ZrSnTe3 (Fddd), temperature: 600, bands: hse06, carriers: holes, doping: 19 by phonons at Γ and the response to a field (r2SCAN) => static permittivity entered in the AMSET transport calculation 32.7
Nb2B (Cmcm) by r2SCAN meta-GGA => B_0 221 GPa
LiAgIn2Te4 (Pc) by r2SCAN meta-GGA => G-modulus 13 GPa, E-modulus 33 GPa
Ca2MnO4 (I4_1/acd) by r2SCAN+U => maximum on-site magnetic moment 2.50 μB, magnetisation μ_0M 0.00 T, energy of the lowest non-ferromagnetic order relative to the ferromagnetic state -34 meV per magnetic atom [observed: ordered moment = 2.6 μB (for Mn, 1.5 K, neutron powder diffraction)]
NaPbP (P6_3mc) by HSE06 hybrid DFT => calculated direct band gap 1.00 eV
Al4Si (I4/m) by isotropic Eliashberg theory in r2SCAN => superconducting critical temperature T_c from the isotropic Eliashberg equations 5.4 K [observed: Al0.8Si0.2 (alloy, Fm-3m): superconducting temperature = 11 K (approximate value and composition, metastable, high-pressure synthesized)]
Cs2MoO4 (Pnma), temperature: 300 by Boltzmann equation in PET-MAD, on a structure that the potential relaxed and DFT didn't => average phonon linewidth-to-frequency ratio at 300 K from the Boltzmann transport equation with a machine-learned interatomic potential 66.30 %
ordered In0.25Ga0.75Sb (210) surface (P-43m) by r2SCAN+rVV10 => γ_surf 0.8 J/m^2
InSb2O6 (P4_2/mnm) by GGA-PBEsol => net spin moment 0.0 μ_B/atom
CoBe2 (P-62m), spin-orbit: if heavy by r2SCAN with the coupling to phonons => r2SCAN electronic specific heat coefficient γ, including any spin-orbit correction 3.21 mJ/(mol K²)
ZrMoGeC (P-6m2) by r2SCAN with the coupling to phonons => electronic specific heat coefficient γ calculated with r2SCAN 4.98 mJ/(mol K²)
Mg2Ir3Sb (P-3m1) by r2SCAN, intrinsic part, bands filled at 300 K => σ_SH (r2SCAN) 353 ħ/e S/cm, r2SCAN spin Hall conductivity with spin polarization parallel to the spin current 48 ħ/e S/cm
SrCdSn2O6 (P-1) by HSE06 hybrid DFT => net spin moment 0.0 μ_B/atom
CoTiTa2O8 (C2/m) by r2SCAN+U => G-modulus 103 GPa, E-modulus 266 GPa
Cs4Ag2Te3 (Pm) by r2SCAN+rVV10 => net spin moment 0.0 μ_B/atom
Sc3Ni2Os4 (C2/m) by r2SCAN meta-GGA => formation energy from the elements -0.4 eV per atom